We ran DFT-PBEsol on LaAcAg2As4 (No. 8) and found that its net moment is 0.00 μB/atom.
When CrB3O6 (No. 72) is calculated with DFT-PBE, the largest atomic moment is 2.38 μB, the magnetisation is 0.00 T and the lead of parallel spins over the best other order is -3 meV per magnetic atom.
When Ni3ZnAl2 (No. 164) is calculated with DFT (r2SCAN), the energy of formation is -0.53 eV/atom.
When Rb4Co3O8 (P-4) is calculated with r2SCAN+U, the volume is 17.9 Å³/atom.
We ran DFT (r2SCAN) on CrMn2FeP4 (No. 9) and found that its net moment is 0.79 μB/atom.
When Li6MgF8 (Fm-3m) is calculated with DFT (r2SCAN), the energy of formation is -3.26 eV/atom.
When KNiCl3 (No. 185) is calculated with r2SCAN+U+rVV10, the density is 2.91 g/cm³ and the energy above competing phases is -14 meV/atom.
When Ag2InAlSe4 (No. 17) is calculated with r2SCAN+rVV10, the computed band gap is 0.99 eV.
We ran DFT-PBE on HfGeSe (No. 129) and found that its volume is 19.1 Å³/atom. When it is measured, the volume is 18.61 Å³/atom (diffraction).
When Cs3LiSi5 (P4mm) is calculated with DFT (r2SCAN), the volume is 39.6 Å³/atom.
We ran r2SCAN+U on Li4Fe3O8 (No. 213) and found that its computed least direct gap is 0.73 eV.
We ran an independent-particle absorption spectrum (r2SCAN, shifted to HSE06's gap) on LaCuS2 (No. 14) (gap: HSE06, wavelength: 589, thickness: 500) and found that its computed height of the onset of absorption above the band gap is 0.08 eV, its spread of the onset of absorption between polarisations is 0.50 eV, its absorption coefficient at 589 nm is 0.00 per μm, its limiting solar efficiency of a film 500 nm thick is 16.3 %, its refractive index at 589 nm is 3.07 and its birefringence at 589 nm is 0.200.